{"formula": "Tl₂GeBr₃Cl₂I", "sg": "No. 8", "case": "on the lattice of Cs2GeBr3Cl2I", "xc": "hybrid DFT (HSE06)", "calculated lowest direct bandgap [eV]": 1.844, "hole effective mass m_h* harmonically averaged over directions [m0]": 1.065}
{"formula": "beta-cristobalite silicon(IV) oxide", "sg": "No. 227", "xc": "DFT (LDA)", "calculated lowest direct bandgap [eV]": 5.341, "expt.": "SiO2 (P42/mnm): optical gap = 8.75 eV (single crystal, 290 K, optical absorption threshold)"}